Computed values

Co3Fe4 in I4/mmm by PET-OMat-S (machine-learned potential) -> wavenumber of the lowest-lying optical phonon at the Brillouin zone centre (negative if imaginary) 123.8 cm-1
Rb2Se5 in C2/m, (010) surface, 8.5 Å film by r²SCAN -> IP 4.40 eV
Cu4Hf3Si2 in P-62m, Ni_{Cu} (12-fold site), 1 out of 12 by HSE06 -> energy of substitution -0.45 eV
Ag3Au3Cu in Imm2 by r²SCAN+SOC (remark: doubtful: it includes the strain energy of another functional's geometry) -> formation energy per atom -0.03 eV per atom
Ag3ScY2S6 in P31m by WC (remark: doubtful: it includes the strain energy of another functional's geometry) -> ΔH_mix relative to YAgS2 (P3m1) and ScAgS2 (P3m1) 6.292 meV per atom
Cu2GeSe3 in Cmc2_1 by SevenNet-0 (machine-learned potential) -> V/N 22.3 Å^3/atom; vs lab value: Cu2GeSe3 (Cc): volume 21.48 Å³/atom (293 K, diffraction)
Ni3CoCa2As4 in P-4m2, Co_{As}^{0} (site 1 of 3), 30-atom cell, μ_i = μ_i(pure element) by MACE-MPA-0 (machine-learned potential) -> ΔE_f 1.23 eV
SnFe3Hf2 in P6_3/mmc by HSE06 -> magnetization M 0.94 μ_B/atom